formula & space group & case & method & result & measured \\
\hline
ordered Na₀.₅Li₀.₅Si & Imm2, #44 & - & GGA-PBE & largest Na–ligand distance in the first coordination shell 3.324 angstrom & - \\
MnP-type nickel germanide & - & +0.8% biaxial strain in the (010) plane & GGA-PBE & cell parameter a 5.445 angstrom; lattice parameter b 3.444 angstrom; c-axis length 5.896 angstrom; mass density 7.889 g cm⁻³; avg. NN distance rNN 2.361 angstrom; minimum distance from Ni to its nearest neighbors 2.361 angstrom & NiGe (Pnma): a = 5.4, b = 3.45, c = 5.85 Å (powder, X-ray diffraction, on the paper's own axes) \\
GaAlAsSb & P3m1 & - & r²SCAN & effective mass of electrons 0.13 m0 & - \\
TaSi₂C₃ & P3m1, #156 & +3% uniaxial strain along [0001] & SCAN & D(E) averaged from about 0.2 eV below to about 0.2 eV above EF 0.383 states/eV per atom & - \\